Compound & Symmetry & System & Functional & Remark & Calculated band gap [eV] & measured \\
\hline
wurtzite gallium mononitride & No. 186 & - & TASK & - & 2.87 & band gap = 3.4 eV (bulk) \\
MgBa$_2$TeO$_6$ & No. 225 & - & HSE06@PBE & - & 3.47 & - \\
ZrW$_4$N$_5$ & No. 87 & - & GGA-PBE & - & 0.00 & - \\
MgScGaSnN4 & Pm & +2.4% biaxial strain in the (100) plane & GGA-PBE & - & 1.03 & - \\
lead zirconate titanate 50/50 (Pb$_2$ZrTiO$_6$) & No. 25 & (001) in-plane biaxial strain of +1%, no out-of-plane cell relaxation & SCAN & - & 2.72 & - \\
Mg$_2$AgCd & No. 225 & [111] axis strained by +2%, remaining dimensions unchanged & PBE+D4 & - & 0.00 & - \\
Li$_5$NCl$_2$ & No. 166 & under uniaxial strain of -0.75% in the [1$\bar{1}$00] direction & optB88-vdW & - & 2.13 & - \\
SnGeSi$_2$O$_8$ & No. 5 & -2% biaxial strain parallel to (010) & PBE0@PBE & - & 6.10 & - \\
CuSiO3 & Pmn21 & at 2 GPa & PBE+D3(BJ) & - & 0.00 & CuSiO3 (dehydrated dioptase, R-3) at ambient pressure: band gap = 3.52 eV (powder, 300 K, UV-VIS reflectance) \\
GST225 (Ge$_2$Sb$_2$Te$_5$) & No. 8 & - & RPBE & - & 0.00 & Ge2Sb2Te5 (hexagonal): optical gap = 0.5 eV (degenerate p-type, Burstein-Moss shifted) \\
ordered In$_{0.75}$Ga$_{0.25}$Se & No. 156 & - & GW (G₀W₀@PBE) & - & 0.96 & - \\
GeNi$_2$O$_4$ & No. 121 & lattice parameters set to GeCu$_2$O$_4$ values & GGA-PBE & - & 0.00 & - \\
Al3AsSb2 & Imm2 & - & HSE06 & - & 1.73 & - \\
BaPbOS & No. 160 & - & HSE06@PBE & - & 2.72 & - \\
TiMoN$_2$ & No. 123 & - & HSE06 & - & 0.00 & - \\
Mg2InVO6 & Cc & +3% biaxial strain in the (001) plane, other dimensions held & r²SCAN & - & 2.26 & - \\
B2 caesium bromide & - & - & GGA-PBE & - & 4.46 & band gap = 7.3 eV \\
fluorite-type SrCl2 & Fm-3m & - & HSE06 & - & 6.50 & band gap = 7.5 eV (Cl K and L2) \\
ordered GaSe$_{0.75}$S$_{0.25}$ & No. 156 & +2% biaxial strain parallel to (0001) & HSE06@PBE & - & 1.12 & - \\
Mo$_2$S$_2$SeTe & No. 156 & -3% biaxial strain parallel to (0001) & GW (G₀W₀@PBE) & - & 0.92 & - \\
Sr2PtTeO6 & C2/m & - & GGA-PBEsol & - & 1.93 & - \\
rock salt hafnium(III) nitride & - & -1.2% biaxial strain parallel to (001) & WC & - & 0.00 & unstrained HfN (Fm-3m): band gap = 0 eV (a metal, no gap) \\
LiBe2SiGe & P4/nmm & -0.5% biaxial strain in the (001) plane & GGA-PBEsol & - & 0.00 & - \\
2H-tungsten(IV) selenide & No. 194 & (0001) in-plane biaxial strain of +1.5%, no out-of-plane cell relaxation & PBE0 & - & 2.16 & unstrained WSe2 (P63/mmc): band gap = 1.2 eV (indirect) \\
Ge$_3$P$_4$ & No. 176 & - & GGA-PBEsol & - & 0.00 & - \\
Cu2InGaO4 & P-3m1 & +1% uniaxial strain along [0001] & HSE06+D3(BJ) & - & 1.81 & - \\
lead hafnium oxide (PbHfO$_3$) & No. 221 & lattice parameters set to PbTiO$_3$ values & RPBE & - & 2.59 & unstrained PbHfO3 (perovskite, Pbam): band gap = 3.4 eV (optical measurement) \\
H$_4$CoO$_2$Cl$_2$ & No. 12 & - & HSE03 & - & 4.14 & - \\
rutile tin(IV) oxide & No. 136 & +1.6% biaxial strain parallel to (001) & GGA-PBEsol & doubtful & 0.75 & unstrained SnO2 (rutile, P42/mnm): band gap = 3.8 eV (powder, UV-vis-NIR diffuse reflectance) \\
ordered HfS$_{1.5}$Se$_{0.5}$ & - & freestanding sheet & HSE06@PBE & - & 1.66 & - \\
Ge$_4$S$_2$SeTe & No. 6 & -1% biaxial strain parallel to (001) & HSE06@PBE & doubtful: the step to a band edge, which was taken from another method's bands, may not hold here & 0.39 & - \\
AgAl$_3$ & No. 12 & -1.6% biaxial strain parallel to (001) & LDA & - & 0.00 & - \\